At the PBEsol level, fcc Pd shows a density of states at the Fermi level of 2.431 states/eV per atom, a Fermi-surface average of vF of 2.672 10⁵ m/s, a Hill shear modulus of 52.05 GPa, an E_VRH of 143.9 GPa, an elastic stiffness constant C11 of 243.5 GPa and an elastic stiffness constant C12 of 184.6 GPa. When it is measured, the shear modulus is 43 GPa (polycrystal), the Young's modulus is 121 GPa (fcc, 293 K, dynamic), the C11 is 227 GPa (fcc, 300 K) and the C12 is 171 GPa (fcc, single crystal). According to LDA, Ga3As2Bi [No. 119] (remark: doubtful) has a Hill shear modulus of 32.56 GPa, an E_VRH of 82.76 GPa, an elastic stiffness constant C11 of 108.7 GPa, an elastic stiffness constant C12 of 28.40 GPa, an elastic stiffness constant C13 of 43.70 GPa and an elastic stiffness constant C33 of 93.15 GPa. At the PBEsol level, Ti3AuC [No. 221] shows a V/N of 14.2 Å3/atom. According to PET-MAD-S 1.6+D3(BJ) (machine-learned potential), BiSbSeTe2 [No. 8] has a ΔEf of -0.20 eV/atom. According to LAK, NbSiC2 [P63mc] has a density of states within about 0.2 eV of the Fermi energy of 0.407 states/eV per atom. According to PBE, Sb3AlAs4 [Pmm2] (remark: without LO-TO splitting) has a highest Γ-point phonon frequency of 284 cm-1. According to SevenNet-0 (machine-learned potential), AlNbO4 [No. 115] has a ΔEf of -2.55 eV/atom. At the r2SCAN level, HfRu2VO8 [P-4m2] shows a ΔEf of -2.04 eV/atom. According to PBEsol, Ge3N4 [No. 220] has a static relative permittivity of 12.3. Measurements on Ge3N4 (phase not stated) find a static permittivity of 6.5 (film). At the PBEsol level, a nanosheet of GaTe (+1.5% biaxial strain in its plane) shows an average nearest-neighbor distance of 2.561 angstrom, a height difference Δz between the highest and lowest atoms of 4.933 angstrom, a minimum distance from Ga to its nearest neighbors of 2.440 angstrom and a maximum distance from Ga to its first-shell neighbors of 2.682 angstrom. At the PBE level, rock-salt ScP shows a V/N of 18.8 Å3/atom. As measured, it has a volume of 18.74 Å³/atom (diffraction). At the PBE level, Li3Co4O4F3 [No. 139] (-1% biaxial strain in the (001) plane) shows a net magnetization of 0.83 μB/atom. At the PBE level, Hf4TiCN4 [No. 160] (-4.5% biaxial strain in the (10-10) plane) shows a V/N of 10.8 Å3/atom. According to PBE, fcc Fe (remark: not the ground state) has an elastic stiffness constant C12 of 148.1 GPa, an elastic stiffness constant C44 of 182.0 GPa and a largest single-site spin moment (m_max) of 1.039 Bohr magnetons. Experiment gives Fe (Fm-3m) a C12 of 122 GPa (fcc, 1428 K), a C44 of 77 GPa (fcc, 1428 K) and an ordered moment of 0.7 μB (γ, for Fe, neutron diffraction). According to GFN1-xTB (tight binding), 15R-SiC (+1.5% biaxial strain in the (0001) plane, other dimensions held) has a conduction-band effective mass of 0.56 m₀. Measurements on unstrained SiC (15R, R3m) find an electron mass of 1 m_e. At the GFN1-xTB (tight binding) level, 3R-WS2 shows a calculated minimum direct band gap of 2.160 eV. When it is measured, the smallest direct gap is 2.06 eV (3R, 77 K, A exciton transition energy, exciton binding not added). According to PBE, TbNi9Si4 [No. 140] has an a of 7.777 angstrom and a c lattice constant of 11.39 angstrom. At the SCAN level, WMoCu5Ir [No. 38] shows a calculated bandgap energy of 0.00 eV. According to GW (G₀W₀@PBE), ordered Ga0.5Al0.5N [No. 156] (-2.4% biaxial strain in the (11-20) plane, other dimensions held) has a calculated bandgap energy of 4.26 eV. At the r2SCAN level, MgMnBi [No. 216] shows a V/N of 24.6 Å3/atom. According to MACE-MPA-0 (machine-learned potential), Ga2AlBN2As2 [No. 156] has a Hill shear modulus of 35.76 GPa, an E_VRH of 94.35 GPa, an elastic stiffness constant C11 of 128.8 GPa, an elastic stiffness constant C12 of 57.50 GPa, an elastic stiffness constant C13 of 63.30 GPa and an elastic stiffness constant C33 of 162.9 GPa. According to rigid-ion Morse (force field), cubic SrSnO3 [No. 221] (+2% uniaxial strain along [001]) has an energy difference ΔE with respect to the unstrained lattice of 3.853 meV/atom and a uniaxial stress (+ tensile, − compressive) of 4.457 GPa. According to PBEsol, GeBiSbTe4 [No. 160] (-1% biaxial strain in the (0001) plane) has an a of 4.227 angstrom, a c lattice constant of 40.06 angstrom, a volumetric mass density of 7.345 g cm⁻³, an average nearest-neighbor distance of 2.983 angstrom, a minimum distance from Te to its nearest neighbors of 2.871 angstrom and a maximum distance from Te to its first-shell neighbors of 3.363 angstrom. According to PET-MAD-S 1.6 (machine-learned potential), ordered Cd0.5Hg0.5Te [No. 115] (-2% uniaxial strain along [100]) (remark: without LO-TO splitting) has a highest Γ-point phonon frequency of 143 cm-1. According to PET-OMat-S (machine-learned potential), Co4B3 [No. 15] (+1% uniaxial strain along [100]) has a V/N of 8.3 Å3/atom. According to PBE, TiTaNi2Si4 [No. 10] has a mean Ta-site bond distance (CN = 12) of 2.762 angstrom. At the PBE level, ReMoO6 [P4/mmm] (+0.8% biaxial strain in the (001) plane) shows a density of states within about 0.2 eV of the Fermi energy of 0.163 states/eV per atom, an energy difference ΔE with respect to the unstrained lattice of 3.341 meV/atom and an average in-plane normal stress (+ tensile, − compressive) of 4.774 GPa. According to PBE, CdCuAl4O8 [No. 216] has a V/N of 10.3 Å3/atom. According to PBE+D3(BJ), Bi3SbS6 [R3m] has a direction-averaged hole mass mh (harmonic mean) of 0.339 m₀. At the HSE06@PBE level, a nanosheet of WMoSe3Te (-0.75% uniaxial strain along a shortest lattice vector) (remark: doubtful) shows a conduction band minimum below the vacuum level of 3.50 eV. According to r2SCAN, Rb4TiSe4 [No. 215] has a V/N of 36.4 Å3/atom. At the PBEsol level, PbLaFe2O6 [R32] shows a net magnetization of 0.64 μB/atom.